DFT results

| compound | symmetry | case | method | volume [Å³/atom] | measured |
|---|---|---|---|---|---|
| CdBaO$_{2}$ | Pnma | - | r²SCANh | 17 | volume 16.86 Å³/atom (diffraction) |
| Rh$_{2}$EuB$_{2}$N | I4/mmm | - | r2SCAN | 12 | - |
| Ag2HgGeSe2S2 | C2 | - | r²SCAN+rVV10 | 24 | - |
| CaBi6O4(PO4)4 | P-1 | - | r2SCAN | 14 | volume 13.41 Å³/atom (293 K, diffraction) |
| Sc4SbTe3 | P63/mmc | - | r2SCAN | 26 | - |
| MnCaLi$_{3}$N$_{3}$ | R$\bar{3}$ | - | r2SCAN | 11 | - |
| body-centered cubic V | - | - | r2SCAN | 13 | volume 13.88 Å³/atom (diffraction) |
| Cu$_{2}$NaS$_{2}$ | P$\bar{3}$m1 | - | r2SCAN | 17 | - |
| Ca2SnSe4 | Cmmm | - | HSEsol | 28 | - |
| GaNi$_{4}$Fe$_{3}$ | I4/mmm | - | r2SCAN | 11 | - |
| MgSb2O4 | P42/mbc | - | r2SCAN | 15 | - |
| Sn$_{15}$Ni$_{16}$SiO$_{48}$ | R3 | - | r²SCAN+U | 11 | - |
| Bi$_{4}$GeS$_{7}$ | P$\bar{3}$m1 | - | HSE06+D3 | 24 | - |
| FeB-type PtY | Pnma | - | PBEsol | 21 | - |
| Ba5Au2O8 | I4/mmm | no spin | r2SCAN | 18 | - |
| SnTl$_{6}$Br$_{8}$ | R$\bar{3}$ | - | r²SCAN+rVV10 | 35 | - |
| AgTi$_{3}$N | Cmcm | - | r2SCAN | 14 | - |
| Ni$_{9}$Ca$_{5}$P$_{7}$ | P$\bar{6}$ | - | r2SCAN | 15 | - |
| AlCo$_{2}$Si$_{2}$ | P$\bar{3}$m1 | - | LDA | 12 | - |
| Zr$_{3}$Eu$_{5}$S$_{12}$ | P$\bar{6}$2m | - | r2SCAN | 23 | - |
| Ni$_{21}$Y$_{2}$B$_{6}$ | Fm$\bar{3}$m | treated as non-magnetic | r2SCAN | 10 | - |
| Zn$_{6}$GeSi$_{2}$Se$_{12}$ | I$\bar{4}$2m | - | r2SCAN | 24 | - |
| TaZr$_{2}$Ge$_{2}$ | P4/mbm | - | r2SCAN | 18 | - |
| Th$_{31}$Ba | Pm$\bar{3}$m | - | PBEsol | 31 | - |